Crystal, Space group, System, Method, Remark, Result, measured
HfW2O8 (hafnium tungstate), P-3m1, "2D sheet, 3 layers thick", HISS, -, calculated band gap 6.1 eV, -
IrCoCu2Al6, P3m1, -, SOGGA, -, density of states within about 0.4 eV of the Fermi level 0.294 states/eV per atom, -
BaZnOS (barium zinc oxysulfide), Pca21, -, HSE06, -, calculated band gap 3.1 eV, "BaZnOS (Cmcm): band gap 3.9 eV (powder, diffuse reflectance)"
Ti5Pt3Ni2Ge5, C2, "P at the Ge position (PGe) (site 1 of 3), 1 in every 10 substituted", r2SCAN, -, substitution energy 0.1 eV, -
ScFe2Al4, I4/mmm, "Tl at the Al position (TlAl), 1 in every 16 substituted", mBEEF, doubtful: it includes the strain energy of another functional's geometry, substitution energy 1.4 eV, -
Ta8W, I4/mmm, -, PET-OMAD-S (machine-learned potential), -, energy of formation 0.0 eV per atom, -
Cs4CrSe3S, Cm, -, HSE06, -, largest spin moment on one atom 2.411 μB; energy of mixing from Cs4CrSe4 and Cs4CrS4 in the I-42m structure 0.301 meV/atom, -
Ta5WAl2C4, P-3m1, "neutral vacant W site (VW), 48 atoms/cell", HSE12s, -, density of states within about 0.4 eV of the Fermi level 0.208 states/eV per atom, -
La8Ag6CuAu, I4/mmm, -, PET-OMat-S (machine-learned potential), -, energy of formation -0.3 eV per atom, -
zincblende mercuric selenide, F-43m, "Zr at the Hg position (ZrHg), 1 in every 16 substituted", HSE06, doubtful, substitution energy -1.2 eV, -
PtPdNi2, R-3m, -, HSE06, -, net moment 0.6 μB per atom, -
AuCoO2, P63/mmc, -, r2SCAN, -, calculated widest gap near the Fermi level 0.626 eV; calculated gap between filled and empty levels 0.626 eV, -
Cd2GeSe4(101) surface, I-42m, 5.2 Å thick film, HISS, -, ionization potential 6.9 eV, -
Ti4SnC2P, P-6m2, -, r2SCAN, -, lattice constant a 3.178 Å; lattice constant c 12.57 Å; density 5.515 g/cm³; mean distance to the nearest neighbour 2.295 Å; shortest distance between two atoms 2.135 Å, -
CrRh2, -, "(010) slab, ~14 Å thick ({10-10} of the parent hexagonal lattice), outermost Rh replaced by Ni", BLYP, doubtful, largest spin moment on one atom 1.441 μB, -
Sc3ZrSb2, P-4m2, -, r2SCAN, -, lattice constant a 4.240 Å; lattice constant c 7.790 Å, -
ordered Na0.5Li0.5FeP, P4mm, -, MS-B86bl, -, density of states within about 0.4 eV of the Fermi level 0.541 states/eV per atom, -
Y4S3O4, Amm2, "F substituting for O (site 2 of 3), 1 in 12", HSE06, doubtful: it includes the strain energy of another functional's geometry, substitution energy 0.5 eV, -
Cu5PdAu6In4, Fmmm, -, PBEsol, doubtful, density of states within about 0.4 eV of the Fermi level 0.344 states/eV per atom; energy of mixing from Pd3Au3In2 and Cu3Au3In2 in the Pmmm structure 4.096 meV/atom, -
PdAgZn2, P4/mmm, -, PBEsol, -, density of states within about 0.2 eV of the Fermi level 0.344 states/eV per atom; mean Fermi velocity 8.888 10⁵ m/s; shear modulus (Hill average) 32.14 GPa; Young's modulus (Hill average) 89.21 GPa; elastic constant C11 174.1 GPa; elastic constant C12 103.7 GPa, -
La2Rh2Pd(101) surface, P4/mbm, 3.4 Å thick film, PBEsol, -, work function 2.7 eV, -
TaCo2Al, Fm-3m, "Pb substituting for Al, 1 in 8", HSE06, doubtful: it includes the strain energy of another functional's geometry, substitution energy 2.6 eV, -
Sc4Ru3Pd, P4/mmm, "neutral vacant Ru site (VRu) (site 2 of 3), 32 atoms/cell", r2SCAN, -, mean outward shift of the defect site's first shell of neighbours 0.034 Å; largest shift of a host atom 0.035 Å, -
TaCu3Zn2, P4/mmm, "neutral vacant Ta site (VTa), 24 atoms/cell", PBEsol, -, density of states within about 0.4 eV of the Fermi level 0.457 states/eV per atom, -
ordered Mg0.5Zn0.5S0.75Te0.25(010) surface, Cm, 10.0 Å thick film, HSE12, -, calculated smallest direct gap 3.635 eV, -
Sc3TiIr4, P4/mmm, -, PBEsol, -, lowest optical phonon at the zone centre (negative if imaginary) 62.07 cm⁻¹, -
Ca2V2O7 (calcium pyrovanadate), C2/m, "(110) facet, 16.7 Å thick film", r2SCAN+D3(BJ)-ATM, -, surface energy 0.7 J/m², -
YTiPt, P-62m, -, rev-vdW-DF2, -, density of states within about 0.4 eV of the Fermi level 1.078 states/eV per atom, -
Mg2AuSn, P4/mmm, -, r2SCAN, -, lattice constant a 3.259 Å; lattice constant c 7.784 Å; density 7.317 g/cm³; mean distance to the nearest neighbour 2.917 Å; shortest distance between two atoms 2.807 Å, -
FrCdP, P4/nmm, "(100) surface, 9.0 Å film", r2SCAN, -, electron affinity 2.3 eV, -
BaIrPdIn2(100) surface, P4/nmm, 4.7 Å thick film, HSE06, -, work function 2.7 eV, -
Sn3Si4C3, P1, "P at the C position (PC) (site 3 of 3), 1 in every 9 substituted", HSE06, -, density of states within about 0.4 eV of the Fermi level 0.142 states/eV per atom, -